r2SCAN+U run on SrMnTc2O6 in R3 finished: largest atomic magnetic moment = 4.24 Bohr magnetons, μ_0M = 0.49 T
r²SCAN run on Mn2CuPSe in P-6m2 finished: largest atomic magnetic moment = 4.26 Bohr magnetons, μ_0M = 0.00 T, absolute DOS spin polarization at E_F = 0.0 %, ferromagnetic stabilization energy relative to the lowest competing magnetic order = -178.8 meV per magnetic atom
r²SCAN run on Ca3FeIrO6 in R-3c finished: largest atomic magnetic moment = 3.81 Bohr magnetons, μ_0M = 0.00 T, ferromagnetic stabilization energy relative to the lowest competing magnetic order = -2 meV per magnetic atom
r²SCAN run on GeV5O12 in Cmmm finished: largest atomic magnetic moment = 0.90 Bohr magnetons, μ_0M = 0.33 T, absolute DOS spin polarization at E_F = 100 %, ferromagnetic stabilization energy relative to the lowest competing magnetic order = 25 meV per magnetic atom
r2SCAN+U+rVV10 run on LiNbO3-type FeScO3 in R3c finished: largest atomic magnetic moment = 3.90 Bohr magnetons, μ_0M = 0.00 T, ferromagnetic stabilization energy relative to the lowest competing magnetic order = -169 meV per magnetic atom; vs lab value: ordered moment 3.71 μB (for Fe, roughly, at 5 K)
r2SCAN+U run on LiMnVO4 in Pc finished: largest atomic magnetic moment = 4.02 Bohr magnetons, μ_0M = 0.00 T, ferromagnetic stabilization energy relative to the lowest competing magnetic order = -11 meV per magnetic atom
r2SCAN+rVV10 run on VF3 in R-3c finished: largest atomic magnetic moment = 1.53 Bohr magnetons, μ_0M = 0.49 T, ferromagnetic stabilization energy relative to the lowest competing magnetic order = 5 meV per magnetic atom
r2SCAN+U run on RbCoF4 in C2/c finished: largest atomic magnetic moment = 3.09 Bohr magnetons, μ_0M = 0.00 T, ferromagnetic stabilization energy relative to the lowest competing magnetic order = -74 meV per magnetic atom